compound  symmetry  system  functional  volume [Å³/atom]  experiment
SnGe5Si  I-4  -  r2SCAN meta-GGA  24  -
FNSSrZr  #59  -  r2SCAN meta-GGA  18  -
Ga3LaO3  #2  -  r2SCAN meta-GGA  17  -
Ag3AlGe2  #143  -  r2SCAN meta-GGA  19  -
NbSi  #63  no spin  r2SCAN meta-GGA  15  -
Mo4CH2  Pbam  -  DFT (PBEsol)  10  -
KSbO3-type Ir3La3O11  -  -  r2SCAN meta-GGA  13  volume = 12.60 Å³/atom (diffraction)
CaCuMgSe4V  #160  -  r2SCAN meta-GGA  21  -
Pb2S  #129  -  r2SCAN+rVV10  28  -
Fe2Mg2Se5  #13  -  r2SCAN+rVV10  22  -
CuZrO3  P21/c  -  r2SCAN meta-GGA  11  -
La2Te5Yb2  #62  -  r2SCAN+rVV10  33  -
Mg3SbP  Pba2  -  r2SCAN+rVV10  25  -
KLaSi  #59  -  r2SCAN meta-GGA  42  -
Al2HfTe5  P21/m  -  r2SCAN+rVV10  32  -
Co4GeMn2Si  #123  -  r2SCAN meta-GGA  11  -
HgGa2S2  R-3m  -  r2SCAN+rVV10  23  -
BiHfInSe  #129  -  r2SCAN+rVV10  27  -
In3N5Ti2  #143  -  r2SCAN meta-GGA  14  -
AgAu4GaZn4  #83  -  r2SCAN+rVV10  16  -
N5Ta2V  #194  -  r2SCAN meta-GGA  11  -
GeO5Ru2  #15  -  r2SCAN meta-GGA  10  -
CoP  Pnma  -  DFT (PBEsol)  11  volume = 11.66 Å³/atom (diffraction)
MoOS3Sr2  #71  -  r2SCAN meta-GGA  21  -
MgO6SnZr2  #26  -  r2SCAN+rVV10  13  -
BLiNi  #14  -  r2SCAN meta-GGA  10  -
LaY3O6  P1  no spin  r2SCAN+rVV10  16  -
GaHfO6Sb  #150  -  r2SCAN+rVV10  11  -
Ba2Ca3O5  #12  -  r2SCAN meta-GGA  16  -
GeOY2  #122  -  r2SCAN meta-GGA  21  -
AcFe4Al8  I4/mmm  -  r2SCAN meta-GGA  16  -
At3O4P  #2  -  r2SCAN+rVV10  23  -